Simulation summary

* Ga2Br4ICl (#8): r2SCAN+rVV10 volume per atom 28.2 Å^3/atom
* TiHf2B6 (P6/mmm): DFT-LDA volume per atom 9.1 Å^3/atom
* ZrSi5N8 (#166): DFT (PBEsol) Debye temperature from elastic wave velocities 1007 K
* lanthanum mononitride (#194): SevenNet-0 (machine-learned potential) volume per atom 21.1 Å^3/atom; vs experimental value: LaN (Fm-3m): volume 18.30 Å³/atom (diffraction)
* Nb4AsP3 (Pmm2), -4.5% biaxial strain in the (001) plane, other dimensions held: DFT (r2SCAN) lowest zone-center optical phonon frequency (negative if imaginary) 83.95 cm-1
* Sc3GaN4 (#139), under 2.5 GPa: DFT (r2SCAN) ΔV/V0 -1.165 %
* Hg4ZnS5 (#119): r2SCAN+rVV10 E_f -0.40 eV atom⁻¹
* SrMg2S3 (#164), in the CaMg2S3 lattice: DD-PBE0 computed Eg^dir 4.276 eV
* Fr4K2I5Br (#12): DFT (PBEsol) E_f -1.65 eV atom⁻¹
* perovskite potassium zinc trifluoride (#221): DFT (PBEsol) volume per atom 13.3 Å^3/atom; vs experimental value: volume 13.29 Å³/atom (diffraction)
* Rb2Cu2HfS4 (#21): HSE06+BSE refractive index at 589 nm including excitonic effects 2.432
* Ba2SrGa2O6 (C2/m): hybrid DFT (HSE06) computed Eg^dir 4.132 eV